Compound & Symmetry & Case & Functional & V/N [Å³ per atom] & expt. \\
\hline
CO2-III & - & - & MACE-MPA-0+D3(BJ) (machine-learned potential) & 16.8 & CO2 (Pa-3): volume 14.82 Å³/atom (150 K, diffraction) \\
In3Al2BP6 & P3m1, trigonal & - & GFN1-xTB (tight binding) & 22.5 & - \\
Sc4PdNi3 & R-3m, rhombohedral & -1% biaxial strain parallel to (0001) & r2SCAN & 16.1 & - \\
Sc6Ru3Au2 & Immm, orthorhombic & - & PBEsol & 18.0 & - \\
C2H3AgClN & P21/m, monoclinic & - & HSE06+D3 & 14.4 & - \\
Fe2NiSn & P4/mmm, tetragonal & - & PBEsol & 13.0 & - \\
C10H14O4Pt & P-1 & at 2 GPa & r²SCAN+D3(BJ)-ATM+SOC & 8.2 & C10H14O4Pt (P-1) at ambient pressure: volume 9.54 Å³/atom (200 K, diffraction) \\
Al8C2S7O & Cm, monoclinic & -0.75% biaxial strain parallel to (010) & r2SCAN & 18.4 & - \\